Formula; Space group; System; Theory; Remark; Result; experiment
HfZr₂N₃; No. 164; -; PET-MAD-S 1.6 (machine-learned potential); -; "Hill shear modulus 131.2 GPa; polycrystalline Young's modulus (Hill) 326.1 GPa; elastic constant C11 376.5 GPa; elastic constant C12 111.0 GPa; elastic constant C13 147.8 GPa; elastic constant C33 338.6 GPa"; -
PtCo3Ge2Si2; Pm; at 12 GPa; PET-MAD-S 1.6 (machine-learned potential); -; volume 12.2 Å³ per atom; -
Mn4Ag3O8; Pmmn; -; PBE+U; -; formation energy from the elements -1.48 eV per atom; -
CaNiSi₂O₆ clinopyroxene; -; under uniaxial strain of +2% in the [001] direction; HSE06; -; total magnetic moment per atom 0.20 μB/atom; -
B3 aluminium phosphide; -; +2.4% equibiaxial strain in (110), other strain components zero; PBE; -; "average nearest-neighbor distance ⟨d_NN⟩ 2.415 Å; minimum first-shell distance around Al 2.415 Å; distance from Al to its farthest first-shell neighbor 2.435 Å"; -
w-boron nitride; No. 186; -; HSE06; -; theoretical electronic band gap 6.57 eV; BN (hexagonal, P63/mmc): band gap 6.0 eV
ordered W₀.₅Mo₀.₅N; No. 164; (101̄0) biaxial strain, ε = +0.8%; PBE; -; volume 10.3 Å³ per atom; -
BeSnAs₂; No. 160; -; PBE; -; volume 23.0 Å³ per atom; -
NiBrI; No. 160; (0001) biaxial strain, ε = +3%; rev-vdW-DF2; -; "largest atomic spin magnetic moment 1.244 Bohr magnetons; strain energy E_s 12.49 meV atom⁻¹; direction-averaged in-plane stress σ_ip (positive for tension) 2.572 GPa"; -
ordered In₀.₅Ga₀.₅Sb; No. 156; (0001) biaxial strain, ε = +2%; SevenNet-0 (machine-learned potential); -; "strain energy E_s 4.780 meV atom⁻¹; direction-averaged in-plane stress σ_ip (positive for tension) 1.152 GPa"; -
ordered Si₀.₅Ge₂.₅Sb₄; No. 6; -; rev-vdW-DF2; -; mean density of states in a window of roughly ±0.4 eV centred on E_F 0.310 states/eV per atom; -
S; P3121; -; PBEsol; -; incompressibility 12 GPa; S (orthorhombic, Fddd): bulk modulus 7.7 GPa
VNbN₂; No. 156; at a pressure of 1.5 GPa; r2SCAN; -; "mean density of states in a window of roughly ±0.2 eV centred on E_F 0.480 states/eV per atom; average band velocity magnitude at E_F 2.813 10⁵ m/s"; -
CrN (chromium mononitride); No. 139; -; optB86b-vdW; -; incompressibility 269 GPa; CrN (Pnma): bulk modulus 262 GPa (powder, 295 K, synchrotron XRD in a diamond-anvil cell)
WHf₂MoS₅Se₃; No. 6; -; r2SCAN; -; theoretical electronic band gap 0.00 eV; -
Cs2MnI6O18; R-3; -; PBE+U; -; "lattice constant a 11.85 Å; unit cell dimension c 11.91 Å"; -
PdNiSi; Amm2; -; PBEsol; -; formation energy from the elements -0.63 eV per atom; -
Ga₃P₂As; No. 9; (001) biaxial strain, ε = -1%; GLLB-SC; doubtful; effective mass of electrons 0.28 mₑ; -
wurtzite ZnS; P63mc; +3% uniaxial strain along [1-100], other dimensions held; PBE; without LO-TO splitting; highest Γ-point phonon frequency 312 cm^-1; unstrained ZnS (F-43m): highest zone-centre phonon 278 cm⁻¹ (at 16 K, by Raman scattering)
ordered In₀.₂₅Ga₀.₇₅P; No. 160; +2.4% [11̄00] uniaxial strain, lateral dimensions fixed; LDA; -; effective mass of electrons 0.10 mₑ; -
wurtzite cadmium(II) telluride; No. 186; +1.6% equibiaxial strain in (0001), other strain components zero; WC; without LO-TO splitting; highest Γ-point phonon frequency 142 cm^-1; unstrained CdTe (F-43m): highest zone-centre phonon 141 cm⁻¹ (Raman scattering)
Hg₃SeTe₂; No. 164; -; revPBE; doubtful; mean density of states in a window of roughly ±0.2 eV centred on E_F 0.504 states/eV per atom; -
ordered Ge₀.₅Si₂.₅N₄; No. 6; -3.6% equibiaxial strain in (100), other strain components zero; GFN1-xTB (tight binding); -; "strain energy E_s 44.23 meV atom⁻¹; direction-averaged in-plane stress σ_ip (positive for tension) -18.32 GPa"; -
Ga₄AlAsPSb₃; No. 8; -; PBE; -; formation energy from the elements -0.23 eV per atom; -
Cu₂HgCl₄; No. 121; -; PBEsol; -; "elastic constant C44 2.72 GPa; polycrystalline Poisson's ratio ν (Hill average) 0.394"; -
Na₂SnWO₆; No. 148; (0001) biaxial strain, ε = -1.5%; PBEsol; -; theoretical minimum direct band gap 3.169 eV; -
cubic LaCoO3; Pm-3m; -; PBEsol; -; "mass density 7.556 g cm⁻³; average nearest-neighbor distance ⟨d_NN⟩ 2.047 Å; lattice constant a 3.780 Å; mean bond length between the Co site and its 6 nearest neighbours 1.890 Å"; "a = 3.82 Å (diffraction); LaCoO3 (R-3c): density 7.28 g/cm³ (298 K, theoretical density from lattice constants)"
Sr₂ZrSnO₆; No. 123; at a pressure of 6 GPa; PBE0@PBE; -; theoretical electronic band gap 5.19 eV; -
chalcopyrite zinc silicon diarsenide; No. 122; -; PBEsol; -; theoretical electronic band gap 0.81 eV; band gap 1.7 eV (chalcopyrite, 300 K, direct)
Hf6ReGa2; P-62m; -; PBE; -; mean density of states in a window of roughly ±0.2 eV centred on E_F 0.999 states/eV per atom; -
4H-SiC; P63mc; -3% uniaxial strain along [0001], other dimensions held; PBEsol; -; "average nearest-neighbor distance ⟨d_NN⟩ 1.854 Å; minimum first-shell distance around Si 1.852 Å; distance from Si to its farthest first-shell neighbor 1.874 Å"; -
Al₂PBi; No. 160; with the lattice vectors of Al₂PSb; PBEsol; -; incompressibility 69 GPa; -